Calculated properties

We ran r²SCAN on cubic VTc2Si (Fm-3m) and found that its shear modulus of elasticity is 125 GPa and its E is 326 GPa.
When Ta2AlC MAX phase (P63/mmc) is calculated with r²SCAN, the room-temperature resistivity is 13 μΩ·cm. Experiment gives it a resistivity of 23 μΩ cm (273 K).
We ran r²SCAN on rhombohedral Cs3(CO3)F (R-3c) and found that its calculated smallest valence-to-conduction band separation at the same k-point is 4.06 eV.
When delafossite CuFeO2 (R-3m) is calculated with r2SCAN+U (remark: without scattering by spins), the r2SCAN+U phonon thermal conductivity in the a direction at 300 K from Boltzmann transport theory is 17.81 W m⁻¹ K⁻¹, the r2SCAN+U phonon thermal conductivity in the b direction at 300 K from the Boltzmann transport equation is 17.81 W m⁻¹ K⁻¹, the c-axis lattice thermal conductivity at 300 K from the Boltzmann transport equation with r2SCAN+U is 34.85 W m⁻¹ K⁻¹, the phonon thermal conductivity κ_ph in the direction where it is highest, from the Boltzmann equation with r2SCAN+U at 300 K is 34.85 W m⁻¹ K⁻¹ and the average lattice thermal conductivity of the isotopically pure crystal at 300 K (BTE, r2SCAN+U) is 23.88 W m⁻¹ K⁻¹. Experiment gives it a thermal conductivity of 8.6 W/(m K) (301 K) and a thermal conductivity of 6 W/(m K) (304 K).
When Nb3GeC (Cmcm) is calculated with r²SCAN, the volumetric mass density is 8.17 g/cm^3, the E_compound − E_competing phases is -16 meV/atom, the crystal binding energy relative to isolated atoms is 6.79 eV atom⁻¹ and the D(E_F) is 0.45 per eV per atom.
We ran r2SCAN+rVV10 on triclinic AgI4 (P1) and found that its shear modulus of elasticity is 4 GPa and its E is 11 GPa.
We ran HSE on Na3CuO2 (Ibam) and found that its calculated smallest valence-to-conduction band separation at the same k-point is 2.70 eV.
When monoclinic NaV3O7 (C2) is calculated with Meep, on r2SCAN+U with the gap of HSE06, the WGP ER (λ = 193 nm) is 34.1 dB and the transmission of the wire grid at 193 nm is 29 %.
We ran r²SCAN on Ruddlesden–Popper Sr3Ti2O7 and found that its formation energy per atom is -3.4 eV atom⁻¹.
We ran r²SCAN on a (110)-oriented tetragonal Ti4Ga5 surface (I4/mmm) and found that its vacuum work function is 4.3 eV.
When hexagonal LuGaO3 (P6_3cm) is calculated with HSE, the calculated electronic band gap is 4.7 eV.
When cubic Ra2DyNbO6 (Fm-3m) is calculated with r²SCAN, the volumetric mass density is 8.56 g/cm^3 and the E_compound − E_competing phases is -76 meV/atom.
When monoclinic Mg2Sn2As3P (C2) is calculated with G0W0 from r2SCAN (with r2SCAN's spin-orbit coupling added), the calculated E_g^dir (G0W0+SOC) is 1.57 eV and the calculated E_g,dir − E_g (G0W0+SOC) is 0.00 eV.
We ran Boltzmann equation in r2SCAN, with Li's mass set to 60 on LiScVO4 (Imma) (temperature: 300, mass of: Li, mass: 60.0) and found that its mean phonon Γ/ω at 300 K (r2SCAN BTE, atomic mass of one species altered) is 3.42 %, its coherence fraction κ_C/(κ_P + κ_C) at 300 K from r2SCAN BTE calculations with one element's mass modified is 12.32 %, its Γ_4ph/Γ_total of heat-carrying phonons at 300 K (r2SCAN, BTE, mass of one element changed) is 10.5 % and its mean free path above which phonons carry half of the heat at 300 K (Boltzmann transport equation, r²SCAN, altered mass for one element) is 10.8 nm.
We ran derived from Berry phases for the Born charges (r2SCAN) on Zn2InCr3S8 (R-3m) and found that its mean Born effective charge Z* of indium is 3.32 e.
We ran r2SCAN+rVV10 on monoclinic Ag2AsSe3 (P2_1/c) and found that its total magnetic moment per atom is 0.0 μB/atom.
We ran the Boltzmann equation for a metal (on r2SCAN's electron-phonon coupling, with PBEsol's spin-orbit correction) on tetragonal Lu2BC2 (I4/mmm) and found that its electron MFP at 300 K (r²SCAN, incl. SOC correction if any) is 7.1 nm, its phonon-limited electrical resistivity at 300 K (r2SCAN, including any spin-orbit correction) is 22.52 μΩ·cm, its electron Drude lifetime τ_D at T = 300 K from r2SCAN, with spin–orbit correction if any is 12.8 fs, its maximum-to-minimum directional resistivity ratio is 3.12 and its intrinsic (phonon-limited) resistivity along the easy transport direction at 300 K is 12.32 μΩ·cm.
We ran r2SCAN+rVV10 on monoclinic As4Se3S3 (P2_1/m) and found that its volumetric mass density is 4.46 g/cm^3, its E_compound − E_competing phases is 50 meV/atom and its crystal binding energy relative to isolated atoms is 3.07 eV atom⁻¹. Experiment gives As4Se3S3 (amorphous) a density of 3.92 g/cm³.
When HfTiIr (I4mm) is calculated with r²SCAN, the total magnetic moment per atom is 0.0 μB/atom.
We ran r²SCAN on a (332)-oriented cubic In3GaO6 surface (Ia-3) and found that its surface formation energy is 1.1 J m-2.
We ran r2SCAN+D4 on triclinic Ga2(C8H22N2)(PO4)2F2 (P-1) (without spin polarization) and found that its calculated smallest valence-to-conduction band separation at the same k-point is 5.53 eV.
When BaHgS2 (Pmc21) is calculated with r2SCAN+rVV10, the bulk elastic modulus is 42 GPa.
We ran r²SCAN on rhombohedral LiRuF6 (R-3) and found that its maximum local magnetic moment is 1.62 μB, its magnetization is 0.00 T and its lowest energy among non-FM spin configurations, referenced to FM is -3 meV per magnetic atom.
When La2ON (R-3m) is calculated with r²SCAN, the optical transmission window width above the lowest-energy plasmon is 0.75 eV, the width of the spectral range with hyperbolic behavior is 0.00 eV, the C*_ab is 72, the CIE L* is 47, the red–green coordinate a* is 70 and the b* component in CIE L*a*b* color space is 16.
We ran DD-r2SCANH with spin-orbit coupling on Cu2CdSiSe3S (Cm) and found that its DD-r²SCANH direct–fundamental gap difference E_g,dir − E_g is 0.00 eV.
We ran r²SCAN on orthorhombic SrGa2S4 (Cccm) and found that its cell volume per atom is 24 Å³/atom.
We ran r²SCAN on MnNb3S6 (P6322) and found that its shear modulus of elasticity is 52 GPa and its E is 127 GPa.
When the (0001) surface of V2AlC MAX phase (P63/mmc) is calculated with r²SCAN, the surface formation energy is 2.5 J m-2.
When orthorhombic SbAsSe3 (Pnma) is calculated with r2SCANh, the formation energy per atom is -0.2 eV atom⁻¹.
We ran the Bethe-Salpeter equation for an X-ray absorption spectrum (on r2SCAN's bands) on NaSr3NbO6 (R-3c) and found that its X-ray absorption cross section at the first maximum of the oxygen K edge from the Bethe–Salpeter equation is 1.40 Mb.
We ran r²SCAN on orthorhombic Sr3(BO3)2 (Pnnm) and found that its volumetric mass density is 3.95 g/cm^3, its E_compound − E_competing phases is 59 meV/atom and its crystal binding energy relative to isolated atoms is 6.20 eV atom⁻¹.
When ZnAlAsS (R3m) (temperature: 300, mass of: S, mass: 79.0) is calculated with Boltzmann equation in r2SCAN+rVV10, with S's mass set to 79, the coherence fraction κ_C/(κ_P + κ_C) at 300 K from r2SCAN BTE calculations with one element's mass modified is 0.50 %, the Γ_4ph/Γ_total of heat-carrying phonons at 300 K (r2SCAN, BTE, mass of one element changed) is 9.3 %, the mean free path above which phonons carry half of the heat at 300 K (Boltzmann transport equation, r²SCAN, altered mass for one element) is 121.2 nm, the BTE-calculated LTC along the a axis at 300 K using r2SCAN with one element assigned a different mass is 16.12 W m⁻¹ K⁻¹, the b-direction κ_ph at 300 K from the Peierls–Boltzmann equation at the r²SCAN level, with one element assigned a different atomic mass is 16.12 W m⁻¹ K⁻¹ and the c-axis lattice thermal conductivity at 300 K from the Boltzmann transport equation in r2SCAN with the atomic mass of one element altered is 15.19 W m⁻¹ K⁻¹.